Simulation summary

1. HfNb2MoO6 (space group R3), using the HfV2MoO6 cell parameters: r2SCAN meta-GGA (remark: doubtful: the cells may be in different spin or electronic states, so their differences needn't come from the stated change; without LO-TO splitting) highest phonon wavenumber at q = 0 (without LO–TO splitting) 670 cm^-1
2. Rb2ZnF6 (space group Fm-3m), on the lattice of Rb2HgF6: PET-MAD-S 1.6 (machine-learned potential) (remark: without LO-TO splitting) highest phonon wavenumber at q = 0 (without LO–TO splitting) 490 cm^-1
3. Ag2ZnSiO4 (space group I-42m): r²SCAN+D3(BJ)-ATM (remark: without LO-TO splitting) highest phonon wavenumber at q = 0 (without LO–TO splitting) 884 cm^-1
4. rock-salt PbTe, ε_[111] = +2.4%, uniaxial: SG4 (remark: without LO-TO splitting) highest phonon wavenumber at q = 0 (without LO–TO splitting) 53 cm^-1; vs observed: unstrained PbTe (rocksalt, Fm-3m): highest zone-centre phonon = 25.81 cm⁻¹ (single crystal, 100 K, inelastic neutron scattering)
5. IrNiSn4 (space group R-3m): PET-OMat-S (machine-learned potential) (remark: without LO-TO splitting) highest phonon wavenumber at q = 0 (without LO–TO splitting) 170 cm^-1
6. Ga2Al5Sb7 (space group R3m): r2SCAN meta-GGA (remark: without LO-TO splitting) highest phonon wavenumber at q = 0 (without LO–TO splitting) 332 cm^-1
7. Zr2Pt2GaAs (space group I-42d): DFT (PBEsol) (remark: without LO-TO splitting) highest phonon wavenumber at q = 0 (without LO–TO splitting) 240 cm^-1
8. Cs2LiAlCl6 (space group Fm-3m), (111)-plane biaxial strain: +0.75%: vdW-DF-cx (remark: without LO-TO splitting) highest phonon wavenumber at q = 0 (without LO–TO splitting) 347 cm^-1
9. V5Ag (space group Cmmm): HSE06 hybrid DFT (remark: without LO-TO splitting) highest phonon wavenumber at q = 0 (without LO–TO splitting) 323 cm^-1
10. NbWV2Si4 (space group Pmm2): DFT (PBEsol) (remark: without LO-TO splitting) highest phonon wavenumber at q = 0 (without LO–TO splitting) 443 cm^-1
11. Au2PtZn4 (space group R-3m): DFT (PBEsol) (remark: without LO-TO splitting) highest phonon wavenumber at q = 0 (without LO–TO splitting) 198 cm^-1
12. ZrTi2Ru3 (space group P4/mmm): PET-OMAD-S (machine-learned potential) (remark: without LO-TO splitting) highest phonon wavenumber at q = 0 (without LO–TO splitting) 351 cm^-1
13. paraelectric BaAl2O4: rigid-ion Morse (force field) (remark: without LO-TO splitting) highest phonon wavenumber at q = 0 (without LO–TO splitting) 909 cm^-1
14. La2CuGeAl6 (space group P4mm): PET-OMat-S (machine-learned potential) (remark: without LO-TO splitting) highest phonon wavenumber at q = 0 (without LO–TO splitting) 336 cm^-1
15. ordered ScP0.25As0.75 (space group Cmmm): PET-OMat-S (machine-learned potential) (remark: without LO-TO splitting) highest phonon wavenumber at q = 0 (without LO–TO splitting) 287 cm^-1
16. Mg2Cd3S5 (space group R3m): r2SCAN meta-GGA (remark: without LO-TO splitting) highest phonon wavenumber at q = 0 (without LO–TO splitting) 393 cm^-1
17. D022 TaPd3, ε_[100] = +3.6%, uniaxial: EAM (force field) (remark: without LO-TO splitting) highest phonon wavenumber at q = 0 (without LO–TO splitting) 193 cm^-1
18. TiSi2-type RuAl2, ε_[010] = +1.5%, uniaxial: MACE-MPA-0 (machine-learned potential) (remark: without LO-TO splitting) highest phonon wavenumber at q = 0 (without LO–TO splitting) 375 cm^-1
19. Co2FeSn (space group P4/mmm): HSE06 hybrid DFT (remark: without LO-TO splitting) highest phonon wavenumber at q = 0 (without LO–TO splitting) 276 cm^-1
20. Cu2HgSiS4 (space group I-42m): DFT-LDA (remark: without LO-TO splitting) highest phonon wavenumber at q = 0 (without LO–TO splitting) 511 cm^-1
21. Hf3ZnAl2 (space group P4/mmm): PET-MAD-S 1.6 (machine-learned potential) (remark: without LO-TO splitting) highest phonon wavenumber at q = 0 (without LO–TO splitting) 304 cm^-1
22. D022 VPd3: r2SCAN meta-GGA (remark: without LO-TO splitting) highest phonon wavenumber at q = 0 (without LO–TO splitting) 213 cm^-1
23. HfPdAgAl (space group F-43m), at 20 gigapascals: DFT-LDA (remark: without LO-TO splitting) highest phonon wavenumber at q = 0 (without LO–TO splitting) 284 cm^-1
24. RuGe2 (space group C2/m), ε_[100] = -0.5%, uniaxial: PET-MAD-S 1.6 (machine-learned potential) (remark: without LO-TO splitting) highest phonon wavenumber at q = 0 (without LO–TO splitting) 317 cm^-1
25. VIrGe (space group F-43m): CAM-B3LYP (remark: without LO-TO splitting) highest phonon wavenumber at q = 0 (without LO–TO splitting) 245 cm^-1
26. ordered Ga0.8Al0.2Sb (space group I-4): PET-OMAD-S (machine-learned potential) (remark: without LO-TO splitting) highest phonon wavenumber at q = 0 (without LO–TO splitting) 301 cm^-1
27. Ba2CdTeO6 (space group R-3), (0001)-plane biaxial strain: +1.2%: DFT (PBEsol) (remark: without LO-TO splitting) highest phonon wavenumber at q = 0 (without LO–TO splitting) 675 cm^-1; vs observed: unstrained Ba2CdTeO6 (Fm-3m): highest zone-centre phonon = 745 cm⁻¹ (powder, Raman)
28. NbIrCo2 (space group P4/mmm), -1.6% biaxial strain in the (110) plane: DFT (PBEsol) (remark: without LO-TO splitting) highest phonon wavenumber at q = 0 (without LO–TO splitting) 252 cm^-1
29. CaAuZn2Si (space group I4mm): GAM (remark: without LO-TO splitting) highest phonon wavenumber at q = 0 (without LO–TO splitting) 335 cm^-1
30. Sc2RuIn (space group P4/mmm), at 1.5 gigapascals: DFT (PBEsol) (remark: without LO-TO splitting) highest phonon wavenumber at q = 0 (without LO–TO splitting) 301 cm^-1
31. GaHBr (space group Immm): r2SCAN meta-GGA (remark: without LO-TO splitting) highest phonon wavenumber at q = 0 (without LO–TO splitting) 4402 cm^-1
32. CrCu8 (space group I4/mmm): r2SCAN meta-GGA (remark: without LO-TO splitting) highest phonon wavenumber at q = 0 (without LO–TO splitting) 254 cm^-1